Relaxed structures from a DFT study of Li on W's site in WS2 (P63/mmc)

They can include metastable forms and reference structures, such as a clean host or a free molecule. Learned potentials proposed many of the starting structures, and made any amorphous part.

A periodic cell (LiS36W17, charge +1), relaxed in DD-RSH-CAM:
54
Lattice="9.5115 0 0 4.7557 8.2372 0 0 0 12.4942" pbc="T T T"
S 7.944 6.424 1.534
S 1.661 0.861 1.552
S 4.782 0.91 1.569
S 7.909 0.889 1.568
S 3.132 3.639 1.59
S 6.36 3.648 1.591
S 9.487 3.758 1.562
S 4.765 6.415 1.575
S 11.086 6.417 1.558
W 3.176 1.765 3.109
W 6.337 1.792 3.145
Li 9.529 1.854 3.135
W 4.743 4.564 3.118
W 7.93 4.641 3.119
W 11.046 4.619 3.124
W 6.393 7.293 3.118
W 9.514 7.327 3.118
W 12.648 7.332 3.093
S 3.129 3.641 4.645
S 4.753 6.423 4.647
S 1.646 0.85 4.676
S 4.753 0.906 4.675
S 7.891 0.906 4.676
S 6.358 3.664 4.662
S 9.504 3.77 4.687
S 7.946 6.421 4.702
S 11.102 6.436 4.671
S 3.172 1.828 7.821
S 6.34 1.826 7.82
S 9.511 1.829 7.819
S 4.755 4.574 7.821
S 7.927 4.574 7.819
S 11.094 4.573 7.818
S 6.34 7.319 7.82
S 9.509 7.322 7.822
S 12.683 7.323 7.819
W 1.59 0.919 9.368
W 4.761 0.921 9.371
W 7.932 0.92 9.368
W 3.174 3.665 9.368
W 6.347 3.664 9.367
W 9.516 3.666 9.368
W 4.76 6.413 9.37
W 7.929 6.41 9.368
W 11.103 6.411 9.366
S 3.166 1.829 10.918
S 6.343 1.83 10.917
S 9.51 1.831 10.917
S 4.754 4.576 10.915
S 7.924 4.576 10.916
S 11.095 4.578 10.915
S 6.34 7.323 10.917
S 9.51 7.319 10.915
S 12.678 7.323 10.916

A periodic cell (LiS36W17, net moment 1 μB), relaxed in DD-RSH-CAM:
54
Lattice="9.5115 0 0 4.7557 8.2372 0 0 0 12.4942" pbc="T T T"
S 7.866 0.876 1.547
S 7.945 6.409 1.542
S 1.643 0.861 1.553
S 4.754 0.909 1.568
S 3.163 3.658 1.574
S 6.355 3.651 1.578
S 9.499 3.717 1.559
S 4.758 6.447 1.581
S 11.083 6.404 1.554
W 3.17 1.806 3.11
W 6.322 1.797 3.115
Li 9.508 1.813 3.108
W 4.755 4.585 3.109
W 7.963 4.605 3.11
W 11.062 4.589 3.11
W 6.411 7.335 3.109
W 9.511 7.314 3.11
W 12.621 7.335 3.103
S 3.163 3.659 4.645
S 6.355 3.654 4.645
S 4.756 6.448 4.634
S 1.643 0.858 4.667
S 4.75 0.908 4.654
S 7.864 0.878 4.672
S 9.502 3.715 4.659
S 7.946 6.407 4.678
S 11.088 6.407 4.663
S 3.171 1.829 7.806
S 6.341 1.828 7.805
S 9.512 1.829 7.804
S 4.756 4.575 7.806
S 7.927 4.575 7.804
S 11.096 4.574 7.804
S 6.341 7.321 7.805
S 9.511 7.322 7.806
S 12.682 7.322 7.804
W 1.59 0.919 9.356
W 4.761 0.92 9.357
W 7.931 0.919 9.355
W 3.175 3.665 9.355
W 6.347 3.664 9.355
W 9.516 3.665 9.355
W 4.76 6.412 9.356
W 7.93 6.41 9.356
W 11.102 6.41 9.354
S 3.169 1.83 10.908
S 6.342 1.83 10.907
S 9.511 1.83 10.907
S 4.755 4.576 10.905
S 7.926 4.575 10.906
S 11.096 4.576 10.906
S 6.341 7.322 10.907
S 9.511 7.32 10.905
S 12.68 7.322 10.906

A periodic cell (LiS36W17, charge -1, net moment 2 μB), relaxed in DD-RSH-CAM:
54
Lattice="9.5115 0 0 4.7557 8.2372 0 0 0 12.4942" pbc="T T T"
S 1.648 0.867 1.568
S 4.763 0.911 1.568
S 7.887 0.89 1.571
S 3.146 3.65 1.588
S 6.361 3.652 1.588
S 9.502 3.749 1.572
S 4.756 6.426 1.586
S 7.943 6.42 1.552
S 11.092 6.421 1.563
W 3.179 1.783 3.117
W 6.328 1.795 3.12
Li 9.52 1.845 3.131
W 4.749 4.57 3.119
W 7.947 4.627 3.119
W 11.059 4.614 3.119
W 6.39 7.311 3.118
W 9.513 7.324 3.119
W 12.644 7.322 3.118
S 3.147 3.649 4.649
S 1.648 0.865 4.668
S 4.761 0.909 4.669
S 7.883 0.888 4.671
S 6.36 3.653 4.651
S 9.503 3.75 4.669
S 4.756 6.427 4.65
S 7.943 6.42 4.685
S 11.093 6.421 4.674
S 3.17 1.829 7.816
S 6.341 1.829 7.816
S 9.511 1.83 7.815
S 4.755 4.576 7.817
S 7.926 4.575 7.816
S 11.095 4.575 7.815
S 6.34 7.322 7.817
S 9.511 7.322 7.818
S 12.681 7.323 7.815
W 1.589 0.919 9.368
W 4.76 0.921 9.368
W 7.931 0.919 9.368
W 3.173 3.664 9.368
W 6.346 3.664 9.368
W 9.515 3.665 9.367
W 4.759 6.412 9.368
W 7.929 6.41 9.368
W 11.102 6.41 9.367
S 3.169 1.829 10.921
S 6.342 1.829 10.921
S 9.511 1.83 10.921
S 4.755 4.575 10.919
S 7.926 4.575 10.919
S 11.096 4.576 10.919
S 6.34 7.322 10.92
S 9.512 7.321 10.918
S 12.681 7.323 10.92

A periodic cell (LiS36W17, charge -2, net moment 1 μB), relaxed in DD-RSH-CAM:
54
Lattice="9.5115 0 0 4.7557 8.2372 0 0 0 12.4942" pbc="T T T"
S 1.67 0.85 1.566
S 4.773 0.916 1.573
S 7.894 0.894 1.584
S 3.137 3.65 1.589
S 6.337 3.669 1.576
S 9.503 3.733 1.582
S 4.756 6.444 1.594
S 7.951 6.403 1.55
S 11.087 6.423 1.555
W 3.189 1.787 3.119
W 6.327 1.834 3.12
Li 9.552 1.837 3.129
W 4.738 4.58 3.119
W 7.915 4.606 3.12
W 11.046 4.624 3.119
W 6.413 7.293 3.119
W 9.514 7.315 3.119
W 12.626 7.327 3.12
S 3.137 3.65 4.649
S 4.756 6.443 4.645
S 1.673 0.848 4.674
S 4.773 0.914 4.665
S 7.892 0.89 4.659
S 6.336 3.668 4.663
S 9.504 3.733 4.659
S 7.952 6.403 4.688
S 11.088 6.421 4.683
S 3.169 1.83 7.813
S 6.341 1.829 7.813
S 9.511 1.83 7.812
S 4.754 4.577 7.815
S 7.926 4.575 7.813
S 11.094 4.575 7.812
S 6.34 7.322 7.814
S 9.511 7.323 7.815
S 12.68 7.324 7.812
W 1.589 0.919 9.367
W 4.759 0.921 9.368
W 7.93 0.919 9.367
W 3.172 3.664 9.367
W 6.345 3.664 9.367
W 9.515 3.665 9.367
W 4.758 6.412 9.367
W 7.928 6.41 9.367
W 11.102 6.409 9.367
S 3.168 1.829 10.923
S 6.342 1.829 10.922
S 9.511 1.83 10.922
S 4.754 4.576 10.919
S 7.926 4.575 10.921
S 11.095 4.575 10.922
S 6.34 7.323 10.922
S 9.512 7.322 10.92
S 12.68 7.324 10.922

A periodic cell (LiS36W17, charge -3), relaxed in DD-RSH-CAM:
54
Lattice="9.5115 0 0 4.7557 8.2372 0 0 0 12.4942" pbc="T T T"
S 1.641 0.869 1.579
S 4.75 0.916 1.563
S 7.873 0.886 1.588
S 3.163 3.66 1.581
S 6.362 3.659 1.587
S 9.502 3.739 1.582
S 4.761 6.431 1.591
S 7.949 6.419 1.553
S 11.088 6.408 1.559
W 3.184 1.812 3.115
W 6.307 1.807 3.117
Li 9.518 1.848 3.134
W 4.757 4.578 3.119
W 7.942 4.635 3.117
W 11.085 4.605 3.117
W 6.401 7.302 3.116
W 9.507 7.317 3.116
W 12.638 7.301 3.119
S 6.364 3.656 4.646
S 4.763 6.433 4.646
S 1.644 0.867 4.651
S 4.75 0.914 4.67
S 7.87 0.877 4.653
S 3.16 3.658 4.653
S 9.502 3.737 4.653
S 7.948 6.421 4.679
S 11.088 6.406 4.674
S 3.168 1.83 7.814
S 6.343 1.827 7.814
S 9.511 1.831 7.818
S 4.755 4.577 7.82
S 7.929 4.576 7.815
S 11.094 4.575 7.814
S 6.341 7.323 7.817
S 9.512 7.324 7.819
S 12.679 7.324 7.814
W 1.591 0.917 9.369
W 4.758 0.924 9.369
W 7.928 0.917 9.369
W 3.171 3.662 9.37
W 6.347 3.662 9.369
W 9.515 3.667 9.37
W 4.759 6.414 9.37
W 7.928 6.409 9.37
W 11.104 6.406 9.37
S 3.168 1.827 10.925
S 6.342 1.826 10.925
S 9.512 1.83 10.921
S 4.756 4.575 10.919
S 7.927 4.575 10.922
S 11.096 4.574 10.925
S 6.343 7.325 10.925
S 9.514 7.322 10.921
S 12.68 7.325 10.925

A periodic cell (LiS36W17, charge -4, net moment 1 μB), relaxed in DD-RSH-CAM:
54
Lattice="9.5115 0 0 4.7557 8.2372 0 0 0 12.4942" pbc="T T T"
S 4.754 0.912 1.55
S 1.634 0.878 1.58
S 7.88 0.891 1.582
S 3.158 3.656 1.584
S 6.359 3.659 1.585
S 9.505 3.733 1.577
S 4.761 6.429 1.595
S 7.946 6.42 1.557
S 11.089 6.415 1.552
W 3.201 1.803 3.118
W 6.296 1.807 3.115
Li 9.522 1.85 3.131
W 4.755 4.576 3.118
W 7.939 4.631 3.115
W 11.085 4.618 3.116
W 6.396 7.303 3.12
W 9.51 7.322 3.118
W 12.635 7.294 3.122
S 6.362 3.658 4.643
S 4.761 6.426 4.649
S 1.641 0.875 4.659
S 4.757 0.91 4.684
S 7.878 0.884 4.659
S 3.157 3.656 4.65
S 9.505 3.728 4.658
S 7.946 6.419 4.678
S 11.088 6.41 4.684
S 3.171 1.829 7.813
S 6.342 1.823 7.806
S 9.513 1.832 7.814
S 4.76 4.58 7.813
S 7.925 4.575 7.816
S 11.094 4.576 7.813
S 6.336 7.32 7.815
S 9.514 7.324 7.812
S 12.678 7.33 7.806
W 1.591 0.916 9.367
W 4.761 0.918 9.369
W 7.928 0.919 9.368
W 3.177 3.666 9.369
W 6.343 3.651 9.368
W 9.515 3.666 9.37
W 4.75 6.414 9.369
W 7.929 6.413 9.369
W 11.102 6.411 9.368
S 3.17 1.828 10.926
S 6.344 1.822 10.933
S 9.514 1.83 10.922
S 4.762 4.577 10.925
S 7.921 4.574 10.92
S 11.096 4.577 10.923
S 6.338 7.323 10.924
S 9.515 7.323 10.926
S 12.679 7.328 10.929

A periodic cell (LiS36W17, charge -3, net moment 2 μB), relaxed in DD-RSH-CAM:
54
Lattice="9.5115 0 0 4.7557 8.2372 0 0 0 12.4942" pbc="T T T"
S 4.778 0.905 1.544
S 11.092 6.436 1.547
S 1.653 0.875 1.566
S 7.909 0.909 1.585
S 3.125 3.638 1.6
S 6.34 3.665 1.58
S 9.511 3.735 1.565
S 4.757 6.423 1.591
S 7.94 6.41 1.558
W 3.217 1.759 3.121
W 6.31 1.819 3.118
Li 9.553 1.854 3.127
W 4.736 4.57 3.119
W 7.909 4.609 3.118
W 11.048 4.649 3.117
W 6.385 7.292 3.121
W 9.519 7.327 3.119
W 12.642 7.315 3.122
S 3.124 3.64 4.638
S 1.658 0.873 4.678
S 4.782 0.903 4.695
S 7.909 0.903 4.657
S 6.341 3.664 4.655
S 9.509 3.732 4.671
S 4.756 6.421 4.651
S 7.942 6.408 4.681
S 11.092 6.432 4.691
S 3.169 1.829 7.811
S 6.342 1.828 7.811
S 9.511 1.831 7.811
S 4.754 4.576 7.814
S 7.926 4.575 7.812
S 11.094 4.575 7.811
S 6.339 7.323 7.813
S 9.51 7.324 7.814
S 12.68 7.326 7.81
W 1.589 0.918 9.367
W 4.759 0.921 9.368
W 7.93 0.919 9.367
W 3.172 3.663 9.367
W 6.345 3.662 9.368
W 9.515 3.665 9.368
W 4.757 6.412 9.367
W 7.927 6.409 9.368
W 11.102 6.41 9.367
S 3.167 1.828 10.924
S 6.343 1.827 10.925
S 9.512 1.83 10.924
S 4.754 4.575 10.921
S 7.926 4.574 10.922
S 11.095 4.575 10.923
S 6.339 7.323 10.923
S 9.512 7.321 10.921
S 12.68 7.324 10.924

A periodic cell (LiS36W17, charge -1), relaxed in DD-RSH-CAM:
54
Lattice="9.5115 0 0 4.7557 8.2372 0 0 0 12.4942" pbc="T T T"
S 7.957 6.384 1.547
S 11.079 6.397 1.548
S 1.659 0.843 1.555
S 4.755 0.919 1.587
S 7.862 0.872 1.554
S 3.167 3.674 1.568
S 6.327 3.673 1.563
S 9.504 3.681 1.574
S 4.76 6.485 1.599
W 3.168 1.841 3.11
W 6.324 1.845 3.111
Li 9.523 1.781 3.107
W 4.744 4.607 3.11
W 7.945 4.564 3.109
W 11.053 4.581 3.109
W 6.453 7.338 3.113
W 9.515 7.293 3.111
W 12.588 7.348 3.111
S 4.756 0.919 4.634
S 9.506 3.671 4.637
S 4.76 6.483 4.625
S 1.664 0.839 4.672
S 7.863 0.872 4.666
S 3.167 3.673 4.652
S 6.328 3.672 4.657
S 7.959 6.379 4.674
S 11.079 6.394 4.673
S 3.17 1.83 7.803
S 6.341 1.83 7.803
S 9.512 1.83 7.802
S 4.755 4.577 7.804
S 7.928 4.575 7.803
S 11.095 4.575 7.802
S 6.341 7.322 7.804
S 9.511 7.322 7.804
S 12.681 7.323 7.802
W 1.59 0.919 9.355
W 4.76 0.921 9.355
W 7.93 0.92 9.355
W 3.174 3.665 9.355
W 6.346 3.665 9.354
W 9.516 3.664 9.355
W 4.759 6.413 9.355
W 7.93 6.41 9.355
W 11.102 6.41 9.354
S 3.17 1.83 10.908
S 6.342 1.83 10.907
S 9.511 1.829 10.908
S 4.755 4.577 10.905
S 7.927 4.575 10.906
S 11.096 4.576 10.906
S 6.341 7.322 10.907
S 9.511 7.322 10.905
S 12.68 7.324 10.908

A periodic cell (LiS36W17, charge -2, net moment 3 μB), relaxed in DD-RSH-CAM with forces of up to 0.11 eV/Å left:
54
Lattice="9.5115 0 0 4.7557 8.2372 0 0 0 12.4942" pbc="T T T"
S 1.637 0.878 1.563
S 4.765 0.908 1.56
S 7.896 0.899 1.568
S 3.148 3.651 1.593
S 6.354 3.658 1.591
S 9.505 3.729 1.562
S 4.758 6.423 1.592
S 7.939 6.417 1.563
S 11.091 6.424 1.561
W 3.194 1.788 3.119
W 6.315 1.802 3.12
Li 9.532 1.849 3.127
W 4.746 4.571 3.119
W 7.942 4.614 3.119
W 11.07 4.617 3.119
W 6.38 7.316 3.12
W 9.515 7.326 3.119
W 12.646 7.315 3.12
S 3.148 3.651 4.646
S 6.355 3.659 4.646
S 4.758 6.422 4.648
S 1.639 0.876 4.678
S 4.765 0.907 4.68
S 7.893 0.897 4.674
S 9.505 3.729 4.678
S 7.94 6.415 4.676
S 11.092 6.423 4.678
S 3.17 1.829 7.817
S 6.342 1.828 7.816
S 9.511 1.831 7.816
S 4.755 4.577 7.819
S 7.927 4.575 7.817
S 11.094 4.575 7.816
S 6.339 7.323 7.817
S 9.51 7.322 7.82
S 12.682 7.325 7.815
W 1.589 0.919 9.367
W 4.76 0.921 9.368
W 7.931 0.919 9.367
W 3.173 3.664 9.367
W 6.345 3.662 9.367
W 9.515 3.665 9.367
W 4.758 6.412 9.368
W 7.927 6.409 9.367
W 11.102 6.41 9.367
S 3.168 1.829 10.919
S 6.343 1.828 10.92
S 9.511 1.83 10.918
S 4.756 4.575 10.916
S 7.926 4.574 10.917
S 11.095 4.576 10.917
S 6.34 7.323 10.919
S 9.511 7.321 10.915
S 12.681 7.324 10.919

A periodic cell (LiS36W17, net moment 3 μB), relaxed in DD-RSH-CAM with forces of up to 0.16 eV/Å left:
54
Lattice="9.5115 0 0 4.7557 8.2372 0 0 0 12.4942" pbc="T T T"
S 4.76 0.903 1.548
S 7.94 6.421 1.541
S 11.086 6.426 1.541
S 1.637 0.85 1.565
S 7.922 0.9 1.602
S 3.134 3.64 1.578
S 6.351 3.653 1.571
S 9.492 3.759 1.558
S 4.753 6.402 1.568
W 3.176 1.779 3.11
W 6.315 1.812 3.109
Li 9.574 1.885 3.109
W 4.741 4.558 3.109
W 7.935 4.627 3.11
W 11.052 4.619 3.108
W 6.377 7.287 3.109
W 9.514 7.325 3.109
W 12.654 7.287 3.11
S 7.921 0.898 4.617
S 3.134 3.641 4.641
S 6.351 3.652 4.648
S 1.639 0.85 4.654
S 4.762 0.902 4.671
S 9.491 3.758 4.66
S 4.754 6.401 4.651
S 7.94 6.42 4.678
S 11.085 6.424 4.677
S 3.169 1.828 7.805
S 6.341 1.827 7.805
S 9.511 1.829 7.804
S 4.753 4.573 7.806
S 7.925 4.574 7.805
S 11.095 4.574 7.804
S 6.339 7.319 7.806
S 9.51 7.321 7.806
S 12.681 7.321 7.805
W 1.589 0.918 9.356
W 4.759 0.918 9.356
W 7.931 0.918 9.356
W 3.173 3.663 9.356
W 6.345 3.663 9.356
W 9.515 3.664 9.355
W 4.759 6.409 9.356
W 7.929 6.409 9.355
W 11.101 6.409 9.355
S 3.168 1.828 10.907
S 6.341 1.828 10.907
S 9.511 1.829 10.907
S 4.753 4.573 10.906
S 7.925 4.574 10.906
S 11.095 4.575 10.906
S 6.339 7.32 10.906
S 9.511 7.32 10.905
S 12.68 7.321 10.906
